Task: estimate the PBE+D3 result for anatase-type SnO2 (+2% uniaxial strain parallel to [001]).
Answer: atomic volume 14.0 A^3/atom
Measurements on unstrained SnO2 (P42/mnm) find a volume of 11.92 Å³/atom (diffraction).

Q: What does PBE+D3(BJ) give for SbTaCl8 [P2]?
A: The atomic volume is 28.6 A^3/atom.

Q: What does PET-OMat-S (machine-learned potential) give for Co3Ni5B4 [Amm2]?
A: The atomic volume is 8.7 A^3/atom.

Task: estimate the MACE-MPA-0 (machine-learned potential) result for HfTi2IrSi4 [Pm].
Answer: atomic volume 15.0 A^3/atom

Q: What does PBEsol give for TiCu3O4 [P2/m] (at p = 1.5 GPa)?
A: The atomic volume is 11.1 A^3/atom.

Task: estimate the PET-MAD-S 1.6 (machine-learned potential) result for ZrTa3Nb4N8 [P3m1] (biaxially strained by +1% in the (0001) plane).
Answer: atomic volume 11.0 A^3/atom

Task: estimate the LDA result for Si2GeC [P-4m2] (+0.8% uniaxial strain parallel to [110]).
Answer: atomic volume 14.8 A^3/atom

Q: What does SevenNet-0 (machine-learned potential) give for Ca3Ag3SbPAs [P-6]?
A: The atomic volume is 22.4 A^3/atom.

Q: What does SevenNet-l3i5 (machine-learned potential) give for Sn3SiO8 [C2]?
A: The atomic volume is 13.4 A^3/atom.

Task: estimate the PBE+D3(BJ) result for AgSbCl4 [P-1].
Answer: atomic volume 24.7 A^3/atom

Q: What does r²SCAN+rVV10 give for CuAu-ordered Ga2PAs (biaxially strained by +1% in the (001) plane)?
A: The atomic volume is 21.5 A^3/atom.

Q: What does PBEsol give for GaCuInO4 [R3m] (at 7.5 GPa)?
A: The atomic volume is 11.1 A^3/atom.